[LDA] Al2GaIn5O12 (P1, triclinic), +2% (100) biaxial strain: calculated band gap = 1.60 eV
[HSE06] Al2InPAs2 (P3m1, trigonal): calculated band gap = 1.61 eV
[MN15] InYAgNaI6 (R3, rhombohedral), +1% (0001) biaxial strain: calculated band gap = 4.68 eV
[r²SCAN0] Sr4BaO5 (C2/m, monoclinic): calculated band gap = 5.41 eV
[DSH] W2CaBaS8 (I-4, tetragonal): calculated band gap = 2.46 eV
[HSE06] ScCdNi4 (F-43m), -2% uniaxial strain along [001]: calculated band gap = 0.00 eV
[HSE06] KRb3Cs2At6 (Cm, monoclinic): calculated band gap = 3.90 eV
[r2SCAN] SnGeSi6 (Amm2): calculated band gap = 0.22 eV
[DD-r²SCANH] elpasolite-type AlNaCs2F6, -1% (001) biaxial strain: calculated band gap = 12.47 eV
[AM05] Zn2STe (I-42d, tetragonal): calculated band gap = 1.44 eV; vs experiment: ZnS0.5Te0.5 (alloy): band gap = 2.36 eV
[LDA] Hg4ZnSe2Te3 (I-4m2, tetragonal): calculated band gap = 0.00 eV
[r²SCAN+D4] SiSe2 (silicon diselenide) (P2_1/c, monoclinic): calculated band gap = 2.59 eV; vs experiment: SiSe2 (phase not stated): band gap = 2.4 eV
[HISS] W2NbVC2 (Pm, monoclinic), keeping the TaNbW2C2 lattice: calculated band gap = 0.00 eV
[r2SCAN] Rb2Li2CaZnSe4 (C222): calculated band gap = 2.64 eV
[HSE06] MoN2 (molybdenum dinitride) (Fd-3m, cubic): calculated band gap = 0.77 eV
[r²SCAN+rVV10] Ga2CaSi2 (P-3m1, trigonal), keeping the LaGa2Si2 lattice: calculated band gap = 0.00 eV
[WC] Nb4Ta3 (I4/mmm, tetragonal), -2.4% (001) biaxial strain: calculated band gap = 0.00 eV
[vdW-DF-cx] GaCu2TiLa (I-4m2, tetragonal): calculated band gap = 0.00 eV
[M06-SX] Ca2BN2H (R-3m): calculated band gap = 4.54 eV
[DD-r²SCANH] Sr2SSe (R3m, rhombohedral): calculated band gap = 3.94 eV
[GW (G0W0@HSE06)] B3NP2 (Imm2): calculated band gap = 1.87 eV
[sX-LDA] MgC2 (magnesium acetylide) (P4_2/mnm, tetragonal), -0.8% (110) biaxial strain: calculated band gap = 3.35 eV
[mBEEF] Au4RbKCs2Se4 (Imm2, orthorhombic): calculated band gap = 2.21 eV
[PBEsol] LuZrPSe (R3m): calculated band gap = 0.00 eV
[mTASK] Rb4CsCl5 (Immm, orthorhombic): calculated band gap = 9.40 eV
[r2SCAN] Al7As2Sb5 (R3m): calculated band gap = 0.78 eV
[HSE06] RuY2Ca (P4/mmm, tetragonal): calculated band gap = 0.00 eV
[HSE06] Cr2V (C2/m, monoclinic): calculated band gap = 0.00 eV
[WC] CsZn2BO3Cl2 (R32), -1.5% biaxial strain in the (0001) plane: calculated band gap = 3.80 eV
[LDA] Al3Cu2IrY3 (P-62m, hexagonal): calculated band gap = 0.00 eV
[vdW-DF2] AlB2-type chromium diboride (P6/mmm, hexagonal), +2.25% (11-20) biaxial strain, out-of-plane dimension fixed: calculated band gap = 0.00 eV; vs experiment: unstrained CrB2 (P6/mmm): band gap = 0 eV (a metal, no gap)
[RS-DDH] Gadox (gadolinium oxysulfide): calculated band gap = 4.21 eV; vs experiment: optical gap = 4.6 eV (roughly, at an unstated temperature)